First-principles data

| formula | symmetry | system | functional | result | measured |
|---|---|---|---|---|---|
| InSc2Se | R3m | - | GGA-PBEsol | electronic density of states near the Fermi level (within about 0.2 eV) 0.640 states/eV per atom; average Fermi velocity 3.382 10⁵ m/s; arithmetic mean of the Voigt and Reuss shear moduli 40.00 GPa; Hill-averaged Young's modulus 101.7 GPa; single-crystal elastic constant C11 114.5 GPa; single-crystal elastic constant C12 44.26 GPa | - |
| CuAgO2 | Pmmm | - | GGA-PBEsol | polycrystalline transverse sound velocity 1.518 km s⁻¹; elastic Debye temperature θD 221.5 K | - |
| GaAl5PAs5 | P3m1 | -1.2% biaxial strain in the (0001) plane | GFN1-xTB (tight binding) | mean atomic volume 21.5 A^3/atom | - |
| SnBaO3 | C2/m | - | r2SCANh+SOC | calculated minimum direct energy gap 3.796 eV | SnBaO3 (cubic perovskite, Pm-3m): smallest direct gap = 3.57 eV (single crystal, 300 K, STEM-EELS) |